Calculated properties

## MgAg2SiS4 (space group I-4)
LAK results
remark: doubtful: it includes the strain energy of another functional's geometry
formation energy: -0.86 eV per atom

## Sr4P2HBr (space group R-3m)
r²SCAN results
formation energy: -1.42 eV per atom

## Rh2AgIn (space group P4/mmm)
r²SCAN results
formation energy: -0.08 eV per atom

## Sn2La4Ca2ON (space group I4/mmm)
optB86b-vdW results
remark: doubtful: it includes the strain energy of another functional's geometry
formation energy: -1.39 eV per atom

## intermetallic Li3InMn4Sn4 (space group I4mm)
GGA-PBEsol results
formation energy: 0.04 eV per atom

## MoTiSnS5Se (space group Cm)
r2SCAN+rVV10 results
formation energy: -0.89 eV per atom

## intermetallic La3Zn2Ga (space group Cmmm)
PBEsol+D3(BJ) results
remark: doubtful: it includes the strain energy of another functional's geometry
formation energy: -0.35 eV per atom

## titanite-type AlCaSiO4F
SevenNet-0+D3(BJ) (machine-learned potential) results
formation energy: -3.26 eV per atom
lab value: formation enthalpy = -2728 kJ/mol (298.15 K, thermodynamic retrieval using the calorimetric entropy)

## SnSi5 (tin silicide) (space group C2/m)
MACE-MPA-0 (machine-learned potential) results
formation energy: 0.07 eV per atom

## CaBr2Cl2 (space group P-1)
r²SCAN results
formation energy: -1.59 eV per atom

## intermetallic TaCoNiCu (space group Pmmm)
r2SCAN+rVV10 results
formation energy: 0.01 eV per atom

## Ag3C3N3TeS2 (space group Cm)
r²SCAN results
formation energy: 0.26 eV per atom